compound	space group	functional	remark	E_form [eV per atom]	experiment
HgGa2S2Se2	C2	PET-OMat-S (machine-learned potential)	-	-0.52	-
Sn2SeS	I41/amd	DFT-HSE06	-	-0.36	-
BaMgPd₂	R3̄m	r²SCAN+rVV10+SOC	-	-0.55	-
Tl₄CuAg₃S₄	I4̄2m	rVV10	-	-0.25	-
Sr5Te2S2Se	C2/m	DFT-PBEsol	-	-1.96	-
IrSb₂	Fm3̄m	RPA@r²SCAN	-	-0.18	-
Ni₂AuAl	P4/mmm	DFT-HSE06	-	-0.37	-
Cd₃Hg₂Te₅	Imm2	DFT-PBEsol	-	-0.29	-
Sr₂CaNi₃Si₆	C2/m	MACE-MPA-0 (machine-learned potential)	-	-0.56	-
dimolybdenum nitride	Pnnm	optB88-vdW	doubtful: it includes the strain energy of another functional's geometry	-0.37	Mo2N (phase not stated): formation enthalpy -19.5 kcal/mol (298.15 K, combustion calorimetry)
Nb4C2SeSTe2	Cm	PET-OMat-S (machine-learned potential)	doubtful: it includes the strain energy of another functional's geometry	-0.67	-
Ge2SeTe	I-42d	DFT-r2SCAN	-	0.20	-
TiNbSnC	P3̄m1	DFT-HSE06	-	-0.69	-
Hf₂Ru	I4/mmm	PET-OMAD-S (machine-learned potential)	-	-0.45	-
Y₂La₄Pd₃Pt₃	I4/mmm	optB88-vdW	doubtful: it includes the strain energy of another functional's geometry	-1.04	-
Hf2MoAu	Fm-3m	PBEsol+SOC	-	-0.32	-
GaAl2N2Sb	Cm	DFT-PBEsol	-	-0.50	-
Ag₆AsPS₈	Pm	DFT (LDA)	doubtful: it includes the strain energy of another functional's geometry	-0.17	-
Mo₃WN₄	P6̄m2	DFT (LDA)	doubtful: it includes the strain energy of another functional's geometry	-0.69	-
Mo₄CoSi	I422	DFT-PBEsol	-	-0.21	-
Sn₃Cd₂HgTe₆	P3m1	DFT (LDA)	doubtful: it includes the strain energy of another functional's geometry	-0.07	-
GaScIn2N4	Cm	DFT-r2SCAN	-	-0.49	-
CsRbGeBr₂Cl₂	I4mm	DFT-r2SCAN	-	-1.60	-
Mo₂VC₂	R3̄m	DFT-PBEsol	-	-0.30	-
RuRhZnSn	F4̄3m	DFT-HSE06	-	-0.50	-
Be₄IrAl	F4̄3m	MS2	doubtful: it includes the strain energy of another functional's geometry	-0.57	-
Cs₂MgI₃Cl	Immm	DFT-r2SCAN	-	-1.83	-
osmium diantimonide	Pnnm	SevenNet-l3i5 (machine-learned potential)	-	-0.02	formation enthalpy -22.2 kJ/mol (powder, high-temperature direct synthesis calorimetry)
alpha-zirconium monosilicide	-	LAK	doubtful: it includes the strain energy of another functional's geometry	-0.91	formation enthalpy -35.3 kcal/mol (B27, 298 K)
MgLa₂VO₆	R3̄	DFT-HSE06	-	-3.21	-
K₂Na₂PbO₄	C2/m	DFT-PBEsol	-	-1.27	-
K₂GeSeTe	P2₁/m	PET-OMat-S (machine-learned potential)	-	-0.77	-